NaTlPuF6 (space group P-31c) | r2SCAN+U | magnetic moment on the plutonium atom: 3.51 μB
Ti3Co2Ir (space group P-3m1) | r2SCAN | magnetic moment on the iridium atom: 0.14 μB
VW3Se8 (space group P-6m2) | r2SCAN+rVV10 | magnetic moment on the vanadium atom: 1.02 μB
Fe2MnSi (space group P4/mmm) | r2SCAN | magnetic moment on the iron atom: 2.44 μB | magnetic moment on the manganese atom: 2.70 μB | magnetic moment on the silicon atom: -0.20 μB [experimental value: Fe2MnSi (L2_1 full Heusler, Fm-3m): ordered moment 2.3 μB (for Mn, neutron diffraction)]
half-Heusler MnRhSb | r2SCAN | magnetic moment on the manganese atom: 3.94 μB | magnetic moment on the rhodium atom: -0.10 μB | magnetic moment on the antimony atom: -0.10 μB
BaCrF6 (space group C2/m) | r2SCAN+U | magnetic moment on the chromium atom: 1.62 μB
RbMnNpS4 (space group P21/m) | r2SCAN+rVV10 | magnetic moment on the manganese atom: 3.20 μB | magnetic moment on the neptunium atom: 3.29 μB
Cs2NaEuCl6 (space group Fm-3m) | r2SCAN+rVV10 | magnetic moment on the europium atom: 6.11 μB | magnetic moment on the chlorine atom: -0.03 μB
MnPd7 (space group Cmmm) | r2SCAN | magnetic moment on the manganese atom: 4.20 μB
CaCuPuSe3 (space group Cmcm) | r2SCAN | magnetic moment on the copper atom: -0.04 μB | magnetic moment on the plutonium atom: 4.83 μB
Ba3YPd2O9 (space group P63/mmc) | r2SCAN | magnetic moment on the palladium atom: 0.16 μB
RbBa2MnCl8 (space group P-1) | r2SCAN+U+rVV10 | magnetic moment on the manganese atom: 3.78 μB
CoNi9Ge2 (space group P4/mmm) | r2SCAN | magnetic moment on the cobalt atom: 2.13 μB
K2Cu3CoF12 (space group P-1) | r2SCAN+U | magnetic moment on the cobalt atom: 3.04 μB
CsCrV2O7 (space group P2/c) | r2SCAN+U | magnetic moment on the chromium atom: 2.37 μB | magnetic moment on the vanadium atom: 0.07 μB
UMoO4 (space group Cmmm) | r2SCAN+U | magnetic moment on the uranium atom: 0.99 μB | magnetic moment on the molybdenum atom: 1.74 μB